{"formula": "KYbSiS4", "sg": "P2_1", "xc": "PBE", "computed band-gap energy [eV]": 0.00, "measured": "KYbSiS4 (monoclinic): band gap 2.34 eV (single crystal)"}
{"formula": "alpha-NiS", "sg": "P63/mmc", "xc": "HSE06", "computed min. direct gap [eV]": 2.54}
{"formula": "clausthalite (lead selenide)", "case": "geometry optimized at the r²SCAN+rVV10 level", "xc": "G₀W₀@HSE06", "computed min. direct gap [eV]": 0.91, "measured": "smallest direct gap 0.29 eV (rocksalt, 300 K)"}
{"formula": "orthorhombic perovskite NaOsO3", "xc": "RPBE", "C33 [GPa]": 246, "C44 [GPa]": 67.9, "C66 [GPa]": 70.2}
{"formula": "galena (PbS)", "sg": "Fm-3m", "xc": "r2SCAN+rVV10, corrected for spin-orbit coupling", "computed band-gap energy [eV]": 0.10, "measured": "band gap 0.41 eV (powder, diffuse reflectance)"}
{"formula": "CsYZnSe3", "sg": "Cmcm", "xc": "r2SCAN", "computed band-gap energy [eV]": 2.65, "measured": "band gap 2.41 eV ((010) face, optical)"}
{"formula": "NdGaO3", "sg": "Pnma", "xc": "r2SCAN0", "Debye temp. [K]": 530, "measured": "Debye temperature 514.2 K (77 K, from elastic constants, ultrasonic elastic constants)"}
{"formula": "ErPt2", "sg": "Fd-3m", "xc": "MS2", "volume [Å³/atom]": 17.9, "measured": "volume 18.11 Å³/atom (diffraction)"}
{"formula": "monoclinic sodium nickel oxide", "xc": "r2SCAN+rVV10", "magnetic moment per atom [μB per atom]": 0.25}
{"formula": "Mn3Si", "sg": "Fm-3m", "xc": "revPBE+D3", "spin moment of manganese [μ_B]": 2.03, "measured": "ordered moment 0.19 μB (single crystal, for Mn, single-crystal neutron diffraction)"}
{"formula": "D024 HfPd3", "sg": "P6_3/mmc", "xc": "OFR2", "cell length a [angstrom]": 5.589, "c-axis length [angstrom]": 9.170, "measured": "a = 5.595, c = 9.192 Å (diffraction)"}
{"formula": "MnGa4", "sg": "Im-3m", "xc": "RPBE", "spin moment of manganese [μ_B]": 1.36, "measured": "ordered moment 0.8 μB (cubic PtHg4 type, for Mn, 1.5 K, neutron powder diffraction)"}
{"formula": "Na2MnGe2Se6", "sg": "I4/mcm", "xc": "rVV10", "spin moment of manganese [μ_B]": 4.08}
{"formula": "defect chalcopyrite cadmium thiogallate", "xc": "r2SCAN+D3", "cell length a [angstrom]": 5.555, "c-axis length [angstrom]": 10.142, "measured": "a = 5.577, c = 10.08 Å (thiogallate)"}
{"formula": "chalcopyrite silver gallium telluride", "xc": "r2SCANh", "volume [Å³/atom]": 30.6, "measured": "volume 29.51 Å³/atom (diffraction)"}
{"formula": "CsCl-type thallium(I) chloride", "xc": "HSE06", "C33 [GPa]": 41.8, "C44 [GPa]": 5.9, "C66 [GPa]": 5.9, "measured": "C44 7.6 GPa (single crystal)"}
{"formula": "stibnite antimony sulfide", "xc": "PBE+D3", "cell length a [angstrom]": 11.161, "unit-cell edge length b [angstrom]": 3.845, "c-axis length [angstrom]": 10.944, "measured": "a = 11.314, b = 3.837, c = 11.234 Å (293 K, diffraction, on the paper's own axes)"}
{"formula": "Mg10Si3O14(OH)4", "sg": "Pnn2", "xc": "AM05", "polycrystalline shear modulus G [GPa]": 90.0, "aggregate Young's modulus [GPa]": 222, "isotropic Poisson's ratio": 0.234, "C11 [GPa]": 258, "C12 [GPa]": 63.2, "C13 [GPa]": 88.0, "measured": "Mg10Si3O14(OH)4 (superhydrous B, Pnnm): shear modulus 96.99 GPa (Hill average of single-crystal elastic constants), Poisson's ratio 0.24 (Hill average of single-crystal elastic constants)"}
{"formula": "wurtz-kesterite Li2ZnSnSe4", "xc": "r2SCAN+rVV10", "volume [Å³/atom]": 24.4, "measured": "volume 24.45 Å³/atom (296 K, diffraction)"}
{"formula": "AlB2-type magnesium diboride", "xc": "HSE06+D3", "cell length a [angstrom]": 3.041, "c-axis length [angstrom]": 3.433, "measured": "a = 3.086, c = 3.524 Å (powder, 298 K, X-ray diffraction)"}
{"formula": "berthierite (FeSb2S4)", "sg": "Pnma", "xc": "rVV10", "computed band-gap energy [eV]": 0.20}
{"formula": "copper aluminate spinel", "xc": "r2SCAN+U", "computed band-gap energy [eV]": 1.55}
{"formula": "Ce3Ga3Ge2O10S3", "sg": "P-62c", "xc": "r2SCAN+D4", "volume [Å³/atom]": 15.5}
{"formula": "CsCl-type LaMg", "xc": "MS2", "enthalpy of formation [eV/atom]": -0.13, "measured": "formation enthalpy -5.7 kcal/mol (298 K)"}